First-principles data

barium manganese fluoride (space group Cmc21, no. 36) by LAK => spin moment of Mn 4.19 μB; vs measured: ordered moment 4.8 μB (for Mn, neutron diffraction)
YMnO3 (space group P63cm) by PBE0 => spin moment of Mn 3.24 μB; vs measured: ordered moment 3.3 μB (hexagonal, for Mn, 10 K, neutron powder diffraction)
barium manganite (space group P63mc, no. 186) by HSE06 => spin moment of Mn 2.55 μB; vs measured: BaMnO3 (hexagonal, P63/mmc): ordered moment 3 μB (for Mn, 1.8 K)
Cu2MnAl Heusler alloy (space group Fm-3m, no. 225) by revPBE => spin moment of Mn 3.46 μB; vs measured: ordered moment 3.7 μB (for Mn, 77 K, neutron diffraction)
calcite-type manganese carbonate by PBE => spin moment of Mn 4.21 μB; vs measured: ordered moment 5 μB (calcite, for Mn)
Ru2MnGe (space group Fm-3m, no. 225) by r²SCAN0 => spin moment of Mn 3.92 μB; vs measured: ordered moment 3.8 μB (for Mn, neutron diffraction)
B20 manganese monosilicide by OFR2 => spin moment of Mn 1.02 μB; vs measured: ordered moment 0.4 μB (cubic B20, for Mn, helimagnetic ordered state)
manganese tetraboride (space group P21/c, no. 14) by vdW-DF-cx => spin moment of Mn 0.00 μB
Sm2Mn3Sb4S12 (space group C2/m, no. 12) by HSEsol (remark: 4f moments left out) => spin moment of Mn 4.31 μB
CdI2-type manganese(II) iodide by BLYP (remark: it relaxed far from the starting structure) => spin moment of Mn 4.45 μB; vs measured: ordered moment 4.6 μB (hexagonal, for Mn, neutron diffraction)
L21 Mn2VAl by r2SCAN => spin moment of Mn 3.30 μB, spin moment of V 2.03 μB; vs measured: ordered moment 1.5 μB (for Mn, give or take 0.3, by neutron diffraction), ordered moment 0.9 μB (for V, by neutron diffraction)
perovskite sodium manganese trifluoride by AM05 => spin moment of Mn 4.12 μB
manganese metasilicate (space group P21/c, no. 14) by r²SCAN+U => spin moment of Mn 4.23 μB
HoMnO3 (space group P63cm) by r²SCAN+rVV10 (remark: 4f moments left out) => spin moment of Mn 3.16 μB; vs measured: ordered moment 3.5 μB (hexagonal YMnO3 type, for Mn, neutron diffraction)
Heusler-type trimanganese silicide by PBE => spin moment of Mn 2.43 μB; vs measured: ordered moment 0.19 μB (single crystal, for Mn, single-crystal neutron diffraction)
α-manganese sulfate by rVV10 => spin moment of Mn 4.11 μB; vs measured: ordered moment 4.8 μB (for Mn, 4.2 K, neutron powder diffraction)